Computed values

PBE+D3 gives 4H-SnS$_{2}$ (P6$_{3}$mc) a computed electronic band gap of 1.1 eV. When it is measured, the band gap is 2.22 eV (4-layer polytype, optical absorption). HSE06 hybrid DFT predicts that an isolated sheet of Bi1 Sb1 Se1 Te2 (R3m) (2 ML) has a computed electronic band gap of 0.7 eV. DFT (PBEsol) gives ordered Ge$_{0.5}$Si$_{0.5}$O$_{2}$ (P2$_{1}$/c) a computed electronic band gap of 2.7 eV. GW (G₀W₀@PBEsol) gives Hf1 O8 Si2 Ti1 (Imm2) a computed electronic band gap of 4.0 eV.